BaAl2TiO6 in P4/mmm
functional: MACE-MPA-0 (machine-learned potential)
volume: 10.7 Å³/atom

CdAuP3 in C2/m, -2% biaxial strain in the (010) plane
functional: PBEsol
volume: 19.3 Å³/atom

paraelectric LiNbO3
functional: WC
calculated smallest direct gap: 2.591 eV
experiment: LiNbO3 (R3c): smallest direct gap 4.0 eV (single crystal, 298 K, direct transition)

NbTi3C4 in R-3m
functional: GFN1-xTB (tight binding)
bulk modulus: 265 GPa

Ba2ScGaO4F2 in I4/mmm, +1% biaxial strain in the (110) plane, other dimensions held
functional: LDA
mean distance to the nearest neighbour: 2.156 Å
shortest distance from F to its first shell of neighbours: 2.062 Å
longest distance from F to its first shell of neighbours: 2.088 Å

Mg2CdZn2S5 in Imm2
functional: r2SCAN
remark: without LO-TO splitting
top optical phonon: 397 cm-1

Li2AuSn in F-43m, at 1.5 GPa
functional: PBEsol+D3(BJ)
density of states within about 0.2 eV of the Fermi level: 0.232 states/eV per atom
mean Fermi velocity: 11.07 10⁵ m/s

cubic BaZrO3 in Pm-3m, started as P4mm
functional: LDA
shear modulus (Hill average): 103.9 GPa
Young's modulus (Hill average): 260.2 GPa
elastic constant C11: 349.5 GPa
elastic constant C12: 87.87 GPa
elastic constant C44: 88.97 GPa
experiment: shear modulus 103 GPa (cubic perovskite), Young's modulus 240.5 GPa (polycrystal, 96% dense, 298 K)